DFT results

tetradymite-type Bi2Te2Se (space group R-3m, No. 166), uniaxial strain ε = -0.75% along [1-100] by HSE06+D3 → volume per atom 32 Å³ per atom
tetragonal HgNiPt4 (space group P4/mmm, No. 123) by LDA → mean density of states in a window of roughly ±0.2 eV centred on EF 1.075 states/eV per atom, Voigt–Reuss–Hill shear modulus 58.85 GPa, polycrystalline Young's modulus (Hill) 163.8 GPa, C11 362.5 GPa, C12 183.0 GPa, C13 221.0 GPa
2H-germanium by r2SCAN → volume per atom 23 Å³ per atom; vs expt.: Ge (Fd-3m): volume 22.64 Å³/atom (298 K, diffraction)
orthorhombic SnScH5 (space group Immm, No. 71) by PET-MAD-S 1.6 (machine-learned potential) → volume per atom 13 Å³ per atom